First-principles data

| crystal | space group | case | theory | remark | calculated energy band gap [eV] | measured |
|---|---|---|---|---|---|---|
| BaSiF6 (110) surface | Fm-3m | 12.1 Å slab | DFT (LDA) | - | 5.08 | - |
| GaInSe3 | C2/m | - | HSE03 | - | 1.31 | - |
| ZnAg2Sr (11-20) surface | R-3m | 6.8 Å slab | DFT (r2SCAN) | - | 0.00 | - |
| Cd4HgTe5 | Cm | - | hybrid DFT (HSE06) | - | 1.14 | Cd4HgTe5 (alloy, F-43m): band gap 1.05 eV (300 K, optical transmission) |
| Au4Si (100) surface | C2221 | 11.7 Å slab | DFT (LDA) | - | 0.00 | - |
| GaPtSr (11-20) surface | P-6m2 | 10.8 Å slab | hybrid DFT (HSE06) | - | 0.00 | - |
| La2PdGa10 | - | (101) film, about 13 Å thick (on the ordered crystal's own axes), with Ge for the outermost Ga | HSE12s | - | 0.00 | - |
| Sn2AgPd | - | (11-20) thin film, ca. 10 Å thick, outermost tin exchanged for bismuth | DFT (PBEsol) | - | 0.00 | - |
| Pb2MgSSe2 (11-20) surface | P3m1 | 4.1 Å slab | DFT (PBEsol) | - | 2.20 | - |
| Zn5MgBe2S8 | Amm2 | - | hybrid DFT (HSE06) | - | 4.01 | - |
| Mg2MoWN4 | C2/m | - | DFT (r2SCAN) | - | 0.96 | - |
| InHgPSe (11-20) surface | R3m | 8.4 Å slab | hybrid DFT (HSE06) | - | 1.69 | - |
| In5P4Sb | Imm2 | (100) surface, 8.5 Å film | DFT (PBEsol) | - | 1.14 | - |
| Sr2P | R-3m | (11-20) surface, 6.7 Å film | HISS | - | 0.00 | - |
| SnAgNb4C2 | P-6m2 | - | HISS | - | 0.00 | - |
| SrCu3 | R-3m | (11-20) surface, 4.2 Å film | N12-SX | - | 0.00 | - |
| BaAuBiSe3 | P21/m | (010) surface, 6.4 Å film | SCAN+rVV10 | doubtful: the cells may differ in a second way, such as a distortion that only some of them made, so their differences needn't come from the stated change | 0.94 | - |
| Ru3RhPt2 | P3m1 | (11-20) surface, 6.8 Å film | HSE03 | - | 0.00 | - |
| CoCdMgAs2O8 | P1 | - | DFT (PBEsol) | - | 0.32 | - |
| V2AgGa | P21/m | - | hybrid DFT (HSE06) | - | 0.00 | - |
| Cu4Rh3 (110) surface | I4/mmm | 3.8 Å slab | DFT (r2SCAN) | - | 0.00 | - |
| ZnHgMg2S4 (11-20) surface | P3m1 | 4.0 Å slab | PBEsol+D3(BJ) | - | 2.71 | - |
| Pt4Cu5Al | P-1 | - | hybrid DFT (HSE06) | - | 0.00 | - |
| SnCaLi (11-20) surface | P-6m2 | 4.9 Å slab | hybrid DFT (HSE06) | - | 0.00 | - |